Calculated properties

At the DFT-PBEsol level, the (100) face of Ta5Nb intermetallic (space group P2/m) (5.7 Å slab) shows a workfunction of 3.7 eV.

According to RPBE, a (111)-oriented Cu3Au-type MnNi3 surface (4.1 Å slab) has a workfunction of 4.5 eV.

Experimentally, LiCoO2 (R-3m) has a work function of 4.36 eV (p-type). At the DFT-PBE level, the (11-20) face of lithium cobalt oxide (LiCoO2) (space group P6_3mc) (5.7 Å slab) shows a workfunction of 4.7 eV.

At the DFT-PBE level, a (010)-oriented FeB-type YNi surface (8.1 Å slab) shows a workfunction of 3.3 eV.

According to DFT-PBE, a (100)-oriented LuNi2B2C surface (space group I4/mmm) (5.2 Å slab) has a workfunction of 4.2 eV.

At the DFT (LDA) level, the (100) face of Ni2MnGa intermetallic (space group I4/mmm) (7.5 Å slab) shows a workfunction of 4.5 eV.

Experimentally, the (111) surface of Pd (Fm-3m) has a work function of 5.67 eV ((111) face, from a review of measurements). At the revPBE level, a (111)-oriented fcc Pd surface (8.9 Å slab) shows a workfunction of 5.0 eV.

According to DFT-PBE, the (100) surface of Au3Bi (space group Pmmn) (4.6 Å film) has a workfunction of 5.1 eV.

At the DFT-r2SCAN level, the (100) face of thorium platinum silicide (ThPt2Si2) (space group P4/nmm) (8.5 Å slab) shows a workfunction of 4.0 eV.

At the DFT-PBE level, the (10-10) face of cobalt nickel silicide (CoNi2Si6) (space group P-3m1) (13.0 Å slab) shows a workfunction of 4.7 eV.

At the DFT-PBEsol level, the (10-10) face of tantalum niobium carbide (TaNbC2) (space group P-3m1) (8.1 Å slab) shows a workfunction of 4.7 eV.

At the DFT-HSE06 level, a 2D sheet of niobium oxide (NbO2) (remark: doubtful: this k-mesh is coarse for a metal) shows a workfunction of 7.3 eV.

Experiment gives In (tetragonal, I4/mmm) a work function of 4.12 eV. At the DFT-PBEsol level, a (111)-oriented bcc In surface (6.6 Å slab) shows a workfunction of 3.9 eV.

At the DFT-PBE level, a (11-20)-oriented film of PdAu intermetallic (parent-cubic {110} orientation, thickness of about 7 Å, with replacement of the outermost palladium by platinum) shows a workfunction of 5.1 eV.

According to DFT (LDA), the (100) face of titanium cobalt silicide (TiCoSi) (space group Pnma) (9.1 Å slab) has a workfunction of 4.9 eV.

At the DFT-PBE level, the (11-20) face of lanthanum gold tin arsenide (La2Au2SnAs) (space group P-6m2) (4.7 Å slab) shows a workfunction of 3.9 eV.

At the DFT (LDA) level, the (110) face of PtNiGa2 intermetallic (space group P4/mmm) (4.2 Å slab) shows a workfunction of 5.1 eV.

At the DFT-r2SCAN level, the (010) surface of PtPd5Si3 (space group Amm2) (11.1 Å film) shows a workfunction of 4.7 eV.

According to DFT-PBEsol, a (11-20)-oriented CrMoCN surface (space group P-6m2) (6.9 Å slab) (remark: doubtful) has a workfunction of 4.2 eV.

According to DFT-PBE, a (111)-oriented film of Fe (thickness ≈ 8 Å) has a workfunction of 3.8 eV.

As measured, Pd2Si (P-62m) has a work function of 5.1 eV (approximate mid-value of reported values). According to DFT-PBEsol, the (10-10) face of palladium silicide (Pd2Si) (space group P-62m) (11.2 Å slab) has a workfunction of 4.8 eV.

According to DFT-PBEsol, the (110) face of tantalum arsenide (TaAs) (space group I4_1md) (3.6 Å slab) has a workfunction of 4.4 eV.

According to r²SCAN+SOC, a (001)-oriented MnP-type RhGe surface (6.5 Å slab) has a workfunction of 4.8 eV.

According to DFT-r2SCAN, a (001)-oriented MoSi2-type Au2Al surface (4.4 Å slab) has a workfunction of 4.7 eV.